Within rev-vdW-DF2, ordered W$_{0.5}$Mo$_{0.5}$Te$_2$ (P$\bar{6}$m2) is found to have a calculated band gap of 0.69 eV. Within HSE06@PBE, Al$_2$Ga$_4$P$_3$As$_3$ (Cm) is found to have a calculated band gap of 1.71 eV. the zinc tin oxide ZnSnO$_3$ (R3c) ((0001) in-plane biaxial strain of -3.6%, no out-of-plane cell relaxation) was studied in rev-vdW-DF2, where its calculated band gap equals 1.33 eV. Measurements on unstrained ZnSnO3 (R3c) find a band gap of 3.4 eV. Within HSE06@PBE, the indium gallium oxide InGaO$_3$ (R3c) (+1.6% [11$\bar{2}$0] uniaxial strain, lateral dimensions fixed) is found to have a calculated band gap of 3.18 eV. Experimentally, unstrained InGaO3 (β-Ga2O3 type, C2/m) has a band gap of 3.3 eV (approximate). Within GW (G₀W₀@PBE), HfGeO4 (Cmmm) is found to have a calculated band gap of 3.52 eV. the lead zirconium oxide PbZrO$_3$ (P4mm) (-1% equibiaxial strain in (001)) was studied in rev-vdW-DF2, where its calculated band gap equals 2.18 eV. A sheet of MoSe2 was studied in LDA, where its calculated band gap equals 1.63 eV. Within PBE+D2, YAl2N3 (P-3m1) is found to have a calculated band gap of 0.63 eV. intermetallic La$_2$CoNi$_7$Zn$_2$ (P$\bar{6}$m2) ((0001) in-plane biaxial strain of +3%, no out-of-plane cell relaxation) was studied in PBEsol, where its calculated band gap equals 0.00 eV. Within HSE06, Cd$_2$B$_2$O$_5$ (P$\bar{1}$) is found to have a calculated band gap of 4.16 eV. Sn$_2$Hf$_2$S$_7$Te (Cm) (pressurized to 6 GPa) was studied in HSE06, where its calculated band gap equals 0.53 eV. Within MS2, HfGeSi$_2$O$_8$ (I$\bar{4}$m2) is found to have a calculated band gap of 1.93 eV. SnGeSeTe (R3m) (shear strain of +2.25% between the [0001] and [1$\bar{1}$00] directions) was studied in HSE06@PBE, where its calculated band gap equals 0.58 eV. the bismuth telluride Bi$_2$Te$_3$ (R$\bar{3}$m) ((0001) in-plane biaxial strain of +1%, no out-of-plane cell relaxation) was studied in GW (G₀W₀@PBE), where its calculated band gap equals 0.45 eV. As measured, unstrained Bi2Te3 (R-3m) has an optical gap of 0.2 eV (infrared transmission and reflection). Within MS2, ordered Ge$_{0.5}$Si$_{2.5}$N$_4$ (Pm) (-3% equibiaxial strain in (010)) is found to have a calculated band gap of 4.15 eV. Within GLLB-SC, an isolated sheet of indium gallium selenide In$_2$GaSe$_3$ (uniaxial strain of +1% parallel to the shortest primitive vector) is found to have a calculated band gap of 2.78 eV. HfSi$_4$C$_3$Ge$_2$ (I$\bar{4}$m2) (-2% [001] uniaxial strain) was studied in LDA, where its calculated band gap equals 0.00 eV. NaNO$_2$ (Imm2) (-0.8% [010] uniaxial strain) was studied in GW (G₀W₀@PBE), where its calculated band gap equals 6.60 eV. In experiments on unstrained NaNO2 (Imm2), the optical gap is 3.22 eV (77 K, optical absorption onset). Within PBE0@PBE, ordered Sn$_{0.25}$Si$_{0.75}$O$_2$ (P3m1) is found to have a calculated band gap of 5.94 eV. Within PBE+D3(BJ), BiSeBr (Pnma) (remark: doubtful: the k-points may have missed a band edge, or a crossing of bands) is found to have a calculated band gap of 1.50 eV. In the lab, it shows an optical gap of 1.54 eV (light polarised E perpendicular to c). SnGe$_3$Si$_2$N$_8$ (Pm) (+2.4% [100] uniaxial strain, lateral dimensions fixed) was studied in PBEsol, where its calculated band gap equals 1.88 eV. Within HSE06@PBE, the hafnium zirconium oxide HfZr$_2$O$_6$ (I4/mmm) (pressurized to 3 GPa) is found to have a calculated band gap of 5.40 eV. the lithium tantalum oxide Li$_7$TaO$_6$ (R3) was studied in PBE, where its calculated band gap equals 4.61 eV. Within HSE06, ordered WSe$_{1.25}$Te$_{0.75}$ (P3m1) is found to have a calculated band gap of 1.05 eV. Within HSE06@PBE, YGaAl4N6 (Cm) (+1.5% biaxial strain in the (100) plane) is found to have a calculated band gap of 3.85 eV. AlInGa4N6 (Cm, monoclinic) was studied in HSE06@PBE, where its calculated band gap equals 2.69 eV. Within PBE, MgSiP2 (Pna21) is found to have a calculated band gap of 1.84 eV. In experiments on MgSiP2 (chalcopyrite, I-42d), the band gap is 2.34 eV (UV-vis-NIR transmittance). Within PBE+D3(BJ), the tungsten phosphide WP$_2$ (I4/mmm) is found to have a calculated band gap of 0.00 eV. Measurements on WP2 (Cmc21) find a band gap of 0 eV (a metal, no gap). Within LAK, InGa$_2$Sb$_2$Bi (P3m1) is found to have a calculated band gap of 0.00 eV. An isolated sheet of niobium tungsten sulfide NbWS$_4$ was studied in WC, where its calculated band gap equals 0.00 eV. GaInPAs (Cm) (+1.5% [010] uniaxial strain, lateral dimensions fixed) was studied in PBE0@PBE, where its calculated band gap equals 1.70 eV. the barium zirconium titanium oxide Ba$_3$ZrTi$_2$O$_9$ (P4/mmm) was studied in HSE06, where its calculated band gap equals 3.14 eV.